GGA-PBEsol gives the (1 0 0) surface plane of BiLaBa (No. 139) (4.9-Å-thick slab) a density of states within about 0.2 eV of the Fermi level of 2.119 states/eV per atom. r²SCAN gives SnY4PTe2 (No. 10) a lattice constant a of 7.418 Å, a lattice constant b of 4.266 Å and a lattice constant c of 7.517 Å. PBEsol+DMFT predicts that a two-dimensional (2D) nanosheet of SnVS4 (No. 13) (number of layers: 2) has a largest lasting moment of a d shell in the paramagnet of 0.910 μB, a largest instantaneous moment of a d shell of 1.899 μB and a mass enhancement of the quasiparticles of 2.181. PET-OMAD-S+D3(BJ) (machine-learned potential) predicts that LuH2Br (No. 166) has a lowest optical phonon at the zone centre (negative if imaginary) of 54.02 cm⁻¹. WC predicts that Ti2ZrGeO8 (No. 35) has a calculated smallest direct gap of 1.638 eV. HSE predicts that a vanadium-for-Ti substitution (next to 8 Al, 1 Ta and 3 Ti) in Al6TaTi5 (No. 65) (1 of 15 replaced) has a density of states within about 0.4 eV of the Fermi level of 0.494 states/eV per atom. r²SCAN gives Co substituting for Cu (next to 3 Au, 5 In and 6 Ni) in Ni5AuCu2In4 (P3m1) (1 in 6) a substitution energy of 0.26 eV. rSCAN predicts that a neutral Si-on-Fe antisite in MnFeSi2 (P4/mmm) (32-atom cell, from the pure elements) (remark: doubtful: it includes the strain energy of another functional's geometry) has a defect formation energy of 2.26 eV. When undoped ZrBaO3 (Pm-3m) is measured, the band gap is 5.02 eV (powder, diffuse reflectance). HSE gives a neutral native O interstitial in cubic ZrBaO3 (No. 221) (cell size N_atoms = 40) a calculated widest gap near the Fermi level of 4.474 eV and a calculated gap between filled and empty levels of 4.474 eV. HSE predicts that Cu substituting for Zn in LiNbO3-type ZnGeO3 (R3c) (1 in 8) (remark: doubtful) has a calculated widest gap near the Fermi level of 3.173 eV. HSEsol predicts that the (1 0 0) surface plane of alpha-V2O5 (No. 59) (7.1-Å-thick slab) has an ionization energy of 8.82 eV. vdW-DF-cx gives a Pd-for-Co substitution (site 4 of 4) in Co8Ge5Si3 (No. 146) (1 of 16 replaced) a density of states within about 0.4 eV of the Fermi level of 0.395 states/eV per atom. PET-MAD-S 1.6 (machine-learned potential) gives the (0 0 1) surface plane of Pb2HgBr4 (No. 12) (21.7-Å-thick slab) a surface energy of 0.16 J/m2. r²SCAN gives a neutral Ge monovacancy (next to 2 Ge, 2 Mo and 2 Ti) in Mo3TiGe7Si (No. 6) (cell size N_atoms = 24) a mean outward shift of the defect site's first shell of neighbours of -0.012 Å and a largest shift of a host atom of 0.104 Å. PET-OMat-S (machine-learned potential) predicts that Ti4GeC2Bi (No. 187) has a lowest optical phonon at the zone centre (negative if imaginary) of 66.46 cm⁻¹. HISS gives the (11-20) surface plane of Bi2UO6 (No. 164) (5.8-Å-thick slab) an ionization energy of 6.57 eV. OFR2 gives MgHfPd2 (P63/mmc) a density of states within about 0.4 eV of the Fermi level of 0.586 states/eV per atom. r²SCAN gives a neutral Ca monovacancy (site 2 of 3) in VCa5O6 (No. 12) (cell size N_atoms = 36) (remark: not the ground state) a calculated widest gap near the Fermi level of 1.935 eV and a calculated gap between filled and empty levels of 0.739 eV. rVV10 gives a two-dimensional (2D) nanosheet of GeO (No. 31) (number of layers: 4) a cleavage energy of 0.45 J/m2. In experiments on SnFe3 (P63/mmc), the ordered moment is 2.2 μB (for Fe, saturation magnetisation). AM05 gives D019 SnFe3 a density of states within about 0.4 eV of the Fermi level of 0.762 states/eV per atom, a spin polarisation near the Fermi level of -26.25 % and a largest spin moment on one atom of 2.362 μB. GGA-PBEsol gives Ag3Hf (No. 129) a bulk modulus of 120 GPa. HSE gives neutral antisite Pd on the Ge sublattice (site 2 of 3) in RhPd3Y2Ge4 (No. 115) (cell size N_atoms = 40) a density of states within about 0.4 eV of the Fermi level of 0.389 states/eV per atom. r²SCAN gives NbSe2 (No. 194) a density of states within about 0.4 eV of the Fermi level of 0.606 states/eV per atom. HSE predicts that the (10-10) surface plane of Al2GaAs3 (No. 186) (6.9-Å-thick slab) has a mean distance to the nearest neighbour of 2.404 Å, a distance between the film's outermost nuclei of 5.189 Å and a shortest distance between two atoms of 2.360 Å. r²SCAN gives Ge2Si5C (No. 82) a calculated band gap of 0.48 eV. SevenNet-0 (machine-learned potential) gives an In-for-Co substitution in AlCo2Si2 (No. 164) (1 of 12 replaced) a substitution energy of 3.18 eV. GGA-PBEsol predicts that RhIr2Sc4 (No. 166) has a density of states within about 0.2 eV of the Fermi level of 0.551 states/eV per atom. PET-OMat-S (machine-learned potential) predicts that the neutral He interstitial in PdTa5 (No. 123) (supercell size: 24 atoms, reference: pure elements) has a defect formation energy of 2.28 eV. GGA-PBEsol gives HgCd4S5 (No. 44) a mean electron mass of 0.08 m_e. r²SCAN predicts that a two-dimensional (2D) nanosheet of TiTe2 (No. 186) (number of layers: 4) has a density of states within about 0.2 eV of the Fermi level of 0.416 states/eV per atom. BEEF-vdW predicts that a thin (100)-oriented layer of Bi2AuSr (film thickness ~7 Å, plane indexed on the ordered lattice, Ba replacing the outermost Sr atoms) has a calculated band gap of 0.00 eV. HSE predicts that a Pt-for-Zn substitution in ilmenite-type ZnSiO3 (No. 148) (with 12.5% platinum) has a calculated widest gap near the Fermi level of 3.230 eV, a calculated gap between filled and empty levels of 3.230 eV, a net spin moment of the cell of 2 μB and a largest spin moment on one atom of 1.329 μB.